Cu2NiGe (Pmmn, orthorhombic) | LDA | mass density: 9.47 g/cm^3 | energy relative to competing phases: 62 meV per atom | density of states at the Fermi level: 0.37 per eV per atom
Ta5C4H (I4/m) | r²SCAN | mass density: 14.51 g/cm^3 | energy relative to competing phases: 29 meV per atom | cohesive energy of the solid: 7.89 eV/atom | density of states at the Fermi level: 0.26 per eV per atom
Rb2B3C13 (P6/mmm, hexagonal) | r²SCAN | mass density: 2.33 g/cm^3 | energy relative to competing phases: 21 meV per atom | cohesive energy of the solid: 6.72 eV/atom | density of states at the Fermi level: 0.18 per eV per atom
SrHf2ZrN4 (R-3m, rhombohedral) | r²SCAN | average volume per atom: 12.9 Å3/atom
ScPd4Cd3 (I4/mmm) | r²SCAN | bulk modulus B: 127 GPa
Bi7Ta3O18 (P1, triclinic) | r²SCAN | average volume per atom: 14.7 Å3/atom; vs experimental value: volume 14.47 Å³/atom (293 K, diffraction)
Zn6Sc5N9 (P-3m1) | r²SCAN | average volume per atom: 11.4 Å3/atom
Y2Pd (Pnma, orthorhombic), (0 1 0) surface | PBEsol | WF: 3.23 eV